alpha-Al2S3, +1% isotropic strain within the (0001) plane by PET-MAD-S 1.6 (machine-learned potential) → volume per atom 22 Å^3/atom
SnZn2O3 (space group Cm, no. 8) by DFT-PBEsol → mean bond length between the Sn site and its 4 nearest neighbours 2.400 Å
Sb2O3 (space group P-3m1) by PBE+D3(BJ)-ATM → volume per atom 14 Å^3/atom [lab value: Sb2O3 (Fd-3m): volume = 17.34 Å³/atom (diffraction)]
Rb4ZnHgCl8 (space group Pm, no. 6) by r²SCAN+rVV10 → electron effective mass m* 0.86 m_e
cubic HfO2 (space group Fm-3m) by DFT-PBE → ΔE relative to Pa-3 -57.03 meV/atom
TaCoW2 (space group F-43m) by EAM (force field) (remark: not the ground state) → volume per atom 16 Å^3/atom
KCuMnS2 (space group I-4m2, no. 119) by DFT-PBEsol → lattice constant a 3.881 Å, c lattice constant 13.12 Å, volumetric mass density 3.725 g/cm3, mean nearest-neighbour (NN) spacing 2.574 Å
cubic BaZrO3 (space group Pm-3m), -1.2% uniaxial strain along [111] by DFT (LDA) → volume per atom 14 Å^3/atom [lab value: unstrained BaZrO3 (Pm-3m): volume = 14.73 Å³/atom (diffraction)]
Sr2NI (space group R-3m, no. 166), in the Ba2NI lattice by DFT-PBEsol → mean nearest-neighbour (NN) spacing 2.988 Å, mean bond length between the Sr site and its 3 nearest neighbours 2.757 Å
WSiC2 (space group P3m1, no. 156), -3.6% isotropic strain within the (0001) plane by DFT-PBEsol → calculated band gap 0.0 eV
MgZnO2 (space group P3m1, no. 156), external pressure of 2.5 GPa by PBE+D3 → calculated band gap 1.7 eV [lab value: Mg0.5Zn0.5O (alloy): band gap = 4.5 eV (film)]
Bi4N3F3 (space group C2/m, no. 12) by SevenNet-0 (machine-learned potential) → volume per atom 18 Å^3/atom
PdPtGeSi (space group Pm, no. 6), external pressure of 2.5 GPa by DFT-PBE → electronic density of states at the Fermi level N(E_F) 0.259 states/eV per atom
Y2MnIr2Al9 (space group Cmcm, no. 63) by DFT-PBE → net spin moment 0.2 μB/atom
SrSnO3 (space group Pm-3m), on the lattice of SrRuO3 by DFT-PBEsol → K_0 259 GPa
ZnSnO2 (space group Pm, no. 6) by PBE+D3(BJ) → volume per atom 15 Å^3/atom
Hf3TiN4 (space group Pm-3m, no. 221), uniaxial strain ∥ [111]: +2.4% by PW91 → N(E) within ~0.2 eV of E_F 0.370 states/eV per atom
ZnGeO2 (space group C2/m, no. 12), external pressure of 1.5 GPa by optB88-vdW → volume per atom 12 Å^3/atom
ice VIII (H2O) (space group I41/amd), -1% biaxial strain in the (001) plane by PBE+D3(BJ) → static k value 4 [lab value: unstrained H2O (ice Ih, P63/mmc): static permittivity = 96.5 (273.15 K)]
SbGa4As5 (space group Cm, no. 8) by DFT-PBE → volume per atom 25 Å^3/atom
2H-PbI2, +3% isotropic strain within the (0001) plane by r²SCAN+rVV10 → E(ε) − E(0) 6.311 meV/atom, average in-plane stress (tensile positive) 0.773 GPa
CaCl2-type CaBr2 (space group Pnnm), +0.5% uniaxial strain along [010] by DFT-PBE → electron effective mass m* 0.80 m_e
antifluorite K2S by PBE+D3(BJ) → volume per atom 33 Å^3/atom [lab value: volume = 33.65 Å³/atom (diffraction)]
alpha-PbO2-type SnO2 (space group Pbcn), -0.75% uniaxial strain along [100] by DFT-PBEsol → volume per atom 12 Å^3/atom [lab value: unstrained SnO2 (P42/mnm): volume = 11.91 Å³/atom (diffraction)]
K2CrO4 (space group Cmcm, no. 63), in the Ag2CrO4 lattice by MACE-MPA-0 (machine-learned potential) → frequency of the lowest Γ-point optical mode (negative values denote imaginary frequencies) -139.1 1/cm
Pt6TiSi2 (space group P-6, no. 174), -1% isotropic strain within the (0001) plane by DFT-PBE → volume per atom 15 Å^3/atom
InAl3O6 (space group R3, no. 146) by TPSS → electron effective mass m* 0.35 m_e
AlGa3O6 (space group R3, no. 146) by r²SCAN+D3(BJ) → electron effective mass m* 0.28 m_e
Hf3Zr3Ti2O16 (space group C2) by DFT-PBE → volume per atom 11 Å^3/atom
SnTe (space group Fm-3m), on the lattice of GeTe by DFT-PBEsol → K_0 101 GPa [lab value: unstrained SnTe (rock-salt, Fm-3m): bulk modulus = 42 GPa]
GeSi2O6 (space group C2, no. 5), shear strain of +4.5% between the [010] and [100] directions by DFT-PBEsol → E(ε) − E(0) 2.162 meV/atom, shearing stress 1.181 GPa
Ru2Ir2Cu3Al7 (space group P4mm, no. 99) by DFT (r2SCAN) → N(E) within ~0.4 eV of E_F 0.252 states/eV per atom